According to MS1, Ba2PdAu3Ga4 (P-4m2) has a calculated band gap of 0.00 eV.
At the MS-B86bl level, ZrAl2N (Cmmm) shows a volume of 14.1 Å³/atom.
At the DFT (PBEsol) level, Cd3BiCl3 (Pm) (remark: doubtful: the cells may differ in a second way, such as a distortion that only some of them made, so their differences needn't come from the stated change) shows a calculated smallest direct gap of 0.503 eV.
At the HSE06 hybrid DFT level, RbCuSe (P63/mmc) (remark: doubtful: it includes the strain energy of another functional's geometry) shows an energy of formation of -0.81 eV/atom.
At the r2SCAN meta-GGA level, ZnMnO2F2 (Cmmm) (remark: doubtful: it includes the strain energy of another functional's geometry) shows an energy of formation of -2.01 eV/atom.
Experimentally, UB12 (Fm-3m) has a volume of 8.01 Å³/atom (diffraction). At the r2SCAN meta-GGA level, uranium dodecaboride (Fm-3m) shows a volume of 7.9 Å³/atom.
At the r2SCAN meta-GGA level, Zr4NbN4 (I4/m) shows an energy of formation of -1.69 eV/atom.
At the optB86b-vdW level, Na2LiCu3C6 (R32) (remark: doubtful: it includes the strain energy of another functional's geometry) shows an energy of formation of 0.34 eV/atom.
According to HSE06 hybrid DFT, InI (Fm-3m) has a calculated smallest direct gap of 1.840 eV.
At the DFT (PBEsol) level, Mg4STe3 (P3m1) shows an elastic constant C33 of 60.33 GPa, an elastic constant C44 of 10.20 GPa, a Poisson's ratio (Hill average) of 0.363, a longitudinal speed of sound in a polycrystal of 3.966 km/s, a transverse speed of sound in a polycrystal of 1.840 km/s and an elastic Debye temperature of 197.7 K.
At the HSE06+BSE level, selenium dioxide (Pmc21) (+1% isotropic strain within the (010) plane) shows a median energy of the optical transitions of 7.293 eV.
According to HSE06 hybrid DFT, Sc6SiTe4S (C2/m) has a volume of 23.3 Å³/atom.
At the WC level, Ta3Ru3Pd2 (Pmmm) shows a density of states within about 0.2 eV of the Fermi level of 0.750 states/eV per atom.
At the SevenNet-0+D3(BJ) (machine-learned potential) level, C6H14Cl4CoP2 (P21/c) shows a bulk modulus of 16 GPa.
According to r2SCAN meta-GGA, Ti5Mg2 (C2/m) has an energy of formation of 0.17 eV/atom.
At the PET-OMat-S (machine-learned potential) level, Hf3IrAu2Al3 (P-62m) (at a pressure of 4 GPa) shows a volume of 17.5 Å³/atom.